First-principles data

GGA-PBE predicts that cubic In (Pm-3m, No. 221) (remark: doubtful) has a crystal density of 6.581 g/cc, a mean NN distance of 3.071 Å and an average distance from the In site to its 6 nearest neighbors of 3.071 Å. As measured, In (distorted ccp, I4/mmm) has a density of 7.31 g/cm³. r²SCAN predicts that monoclinic Co2ZnO3 (C2/m, No. 12) (nonmagnetic calculation) has a density of states N(E) averaged over approximately EF ± 0.4 eV of 0.674 states/eV per atom. SevenNet-l3i5 (machine-learned potential) gives orthorhombic Ni3Pd (Pmmn, No. 59) a bulk modulus K of 192 GPa. GGA-PBEsol predicts that HfZr3O8 (P-4m2) (+3% biaxial strain in the (001) plane, other dimensions held) has an electron band mass of 0.78 mₑ. r²SCAN gives cubic NiSi2 (Fm-3m, No. 225) (+0.75% (001) biaxial strain) a density of states N(E) averaged over approximately EF ± 0.2 eV of 0.272 states/eV per atom, an average band velocity magnitude at EF of 6.741 10⁵ m/s, a strain energy per atom of 0.727 meV per atom and a mean biaxial stress (tension positive) of 1.052 GPa. EAM (force field) gives tetragonal CoNiCu2 (P4mm, No. 99) a c44 of 92.90 GPa, a ν (Hill average) of 0.298, an aggregate compressional wave velocity VP of 5.004 km s⁻¹, a polycrystalline transverse sound velocity of 2.685 km s⁻¹ and a Debye temperature derived from elastic moduli of 396.1 K. r²SCAN predicts that Ta3Al5 (Pmmm) (+1.5% shear strain between [010] and [001]) has a calculated energy band gap of 0.00 eV. GW (G0W0@PBE) predicts that trigonal AlBN2 (P3m1, No. 156) has a calculated energy band gap of 5.57 eV. SevenNet-l3i5 (machine-learned potential) predicts that hexagonal Cs2Zn3N2Se (P6/mmm, No. 191) has a c11 of 82.68 GPa, a c12 of 84.64 GPa, a c13 of -3.35 GPa, a c33 of 24.31 GPa and a c44 of -8.12 GPa. GGA-PBEsol predicts that a 2D sheet of HfZrS2Se2 (biaxial strain ε∥ = -1%) has a valence band maximum below the vacuum level of 5.71 eV. LDA gives tetragonal BaCaW2S6 (P4/mmm, No. 123) (in the SrCaW2S6 lattice) (remark: doubtful) a density of states N(E) averaged over approximately EF ± 0.2 eV of 0.324 states/eV per atom. HSE06 gives Mg4VN4 (P-43m) (-1.2% biaxial strain in the (110) plane) a total magnetic moment per atom of 0.11 μ_B/atom. GGA-PBEsol gives monoclinic K2MgHfO4 (C2/m, No. 12) (uniaxial strain ε = -2% along [001]) (remark: doubtful) a harmonic average of the effective mass of holes over crystal directions of 1.843 mₑ. GGA-PBEsol predicts that hexagonal Ti2NI (P-6m2, No. 187) has a density of states N(E) averaged over approximately EF ± 0.2 eV of 0.696 states/eV per atom and an average band velocity magnitude at EF of 2.395 10⁵ m/s. GGA-PBEsol predicts that Ge3Si (P-6m2) (-1% uniaxial strain along [0001]) has a strain energy per atom of 1.093 meV per atom and a σ_uniaxial (tensile > 0) of -1.611 GPa. optB86b-vdW gives orthorhombic ordered Sn0.75Si0.25O2 (Pmm2, No. 25) (remark: doubtful: it includes the strain energy of another functional's geometry) a formation enthalpy of -2.04 eV atom⁻¹. HSE06@PBE gives h-WO3 (P6/mmm, No. 191) a calculated energy band gap of 2.23 eV. Measurements on WO3 (hexagonal, P6/mmm) find a band gap of 2.74 eV (nanostructure, UV-vis diffuse reflectance). PET-OMAD-S (machine-learned potential) predicts that orthorhombic Cd4MgSe2Te3 (Imm2, No. 44) (remark: without LO-TO splitting) has a highest optical phonon frequency at Γ of 277 cm⁻¹. PET-OMat-S (machine-learned potential) predicts that tetragonal LaScAlN3 (I4mm, No. 107) has a frequency of the lowest Γ-point optical mode (negative values denote imaginary frequencies) of -218.3 cm⁻¹. LDA predicts that tetragonal ordered Mg0.75Zn0.25O (P4/mmm, No. 123) has a calculated energy band gap of 2.62 eV. PBE+U predicts that Cs2Li3VO4 (Ibam) has a largest local magnetic moment (spin contribution) of 1.820 Bohr magnetons. rev-vdW-DF2 gives trigonal PbZnTe2 (P3m1, No. 156) a formation enthalpy of -0.27 eV atom⁻¹. WC predicts that hexagonal YCrGe3 (P6_3/mmc, No. 194) (nonmagnetic calculation) (remark: doubtful: it includes the strain energy of another functional's geometry) has an energy relative to the FM-initialized state of 143.5 meV per Cr atom. PBE+D3(BJ) gives trigonal ReMoS2Se2 (P3m1, No. 156) an atomic volume of 18.2 Å^3/atom.